CdAs2 (P21/c), (001) surface, 8.2 Å film by PBEsol -> calculated min. direct gap 0.428 eV
Ca2Pb (Pnma), (100) surface, 14.7 Å film by HSEsol -> calculated min. direct gap 0.861 eV [expt.: bulk Ca2Pb (Pnma): band gap 0.46 eV (temperature dependence of resistivity)]
AlGa3Sc2N6(010) surface (Cmmm, No. 65), film 19.2 angstroms in thickness by r²SCAN+rVV10 -> calculated min. direct gap 0.836 eV
ScAlTa2O8 (Cmmm) by SOGGA -> calculated min. direct gap 2.362 eV
HfZr3S8 (P2/m) by GLLB-SC -> calculated min. direct gap 2.118 eV
Au2Rb2SeTe(010) surface (Amm2, No. 38), film 3.5 angstroms in thickness by PBEsol (remark: doubtful: the cells may differ in a second way, such as a distortion that only some of them made, so their differences needn't come from the stated change) -> calculated min. direct gap 1.498 eV
SrHN(001) surface (Cmcm, No. 63), film 16.3 angstroms in thickness by HISS -> calculated min. direct gap 2.792 eV
TlSbO4 (Cmmm) by GW (G0W0@r²SCAN) -> calculated min. direct gap 1.029 eV